Computed values

C1 Mo1 N1 Ti1 (P3m1), on the lattice of ZrMoCN | r²SCAN | mean distance to the nearest neighbour: 2.156 Å | mean distance from the Ti site to its 6 nearest neighbours: 2.238 Å
O5 Ta2 (C2/m), -1.5% biaxial strain in the (001) plane, other dimensions held | r²SCAN | theoretical band gap: 2.59 eV [experiment: unstrained O5 Ta2 (phase not stated): band gap 3.9 eV]
Nb1 S1 (P-6m2) | GGA-PBEsol | elastic Debye temperature: 533.0 K
C2 Hf1 N2 Nb2 Ti1 (P3m1) | DFT-LDA | density of states within about 0.2 eV of the Fermi level: 0.233 states/eV per atom
As3 Ga4 (R-3m) | PET-OMat-S (machine-learned potential) | elastic constant C44: 6.87 GPa | Poisson's ratio (Hill average): 0.446 | longitudinal speed of sound in a polycrystal: 3.193 km/s | transverse speed of sound in a polycrystal: 0.999 km/s | elastic Debye temperature: 124.8 K
Ga6Al2TeSe7 (P3m1), +1% biaxial strain in the (10-10) plane | r²SCAN+D3(BJ) | theoretical smallest direct gap: 0.952 eV
WC-type TaN | GGA-PBEsol | bulk modulus: 366 GPa [experiment: bulk modulus 351 GPa (powder, in situ high-pressure X-ray diffraction)]
Cu1 Ga1 O2 (R3m) | LDA+U | density of states within about 0.2 eV of the Fermi level: 0.310 states/eV per atom | mean Fermi velocity: 1.828 10⁵ m/s
O2 Sn1 (P3221) | DFT-LDA | elastic constant C11: 25.30 GPa | elastic constant C12: 34.48 GPa | elastic constant C13: 17.22 GPa | elastic constant C33: 32.14 GPa | elastic constant C44: -11.38 GPa
Bi1 Lu1 Sb1 (C2) | vdW-DF-cx (remark: doubtful: it includes the strain energy of another functional's geometry) | energy of formation: -0.52 eV per atom
Al1 As3 Ga1 In1 (Imm2) | GGA-PBEsol (remark: without LO-TO splitting) | top optical phonon: 358 cm⁻¹
Ga3P2N, sheet | DFT-LDA | ionization potential: 5.07 eV
Pd1 Pt1 Si2 (Pmn21) | GGA-PBEsol | longest distance from Pt to its first shell of neighbours: 2.891 Å
InGa2N3 (P3m1), +3% biaxial strain in the (0001) plane, other dimensions held | PET-OMAD-S+D3(BJ) (machine-learned potential) | energy relative to the unstrained cell: 25.20 meV/atom | mean in-plane stress, positive in tension: 10.09 GPa
C1 Cu2 N2 (I4/mmm), -2.25% biaxial strain in the (100) plane | B3LYP | theoretical smallest direct gap: 3.175 eV
Se8 Sn3 Ti1 (R-3m), on the lattice of TiSn3S8 | GGA-PBEsol | density of states within about 0.4 eV of the Fermi level: 0.391 states/eV per atom
Si3Ge2Sn (P3m1), +1% biaxial strain in the (0001) plane, other dimensions held | GFN1-xTB (tight binding) (remark: without LO-TO splitting) | top optical phonon: 441 cm⁻¹
Mg1 Pt1 (P213), -1.5% biaxial strain in the (001) plane | GGA-PBE | volume: 16.3 Å³ per atom
Bi1 Fe1 O6 Pb2 (Fm-3m), at 5 GPa | GGA-PBEsol (remark: not the ground state) | lattice constant a: 8.044 Å | density: 9.892 g/cm³ | mean distance to the nearest neighbour: 2.084 Å
cubic perovskite CsPbF3, -0.5% uniaxial strain along [001] | mBJ | theoretical band gap: 3.93 eV
Sn1 Te4 W1 (P-6m2), +3% biaxial strain in the (0001) plane, other dimensions held | DFT-LDA | theoretical band gap: 0.00 eV
Ag2NiSn (Pm) | GGA-PBEsol | energy of formation: 0.04 eV per atom
O6 Pb2 Sn1 Zr1 (R3m) | SevenNet-l3i5 (machine-learned potential) | shear modulus (Hill average): 48.93 GPa | Young's modulus (Hill average): 128.5 GPa | energy relative to the P4/mmm structure: -40.22 meV/atom
cubic Laves phase Au2Pb, -1% biaxial strain in the (001) plane | GGA-PBEsol | theoretical band gap: 0.00 eV [experiment: unstrained Au2Pb (Fd-3m): band gap 0 eV (a metal, no gap)]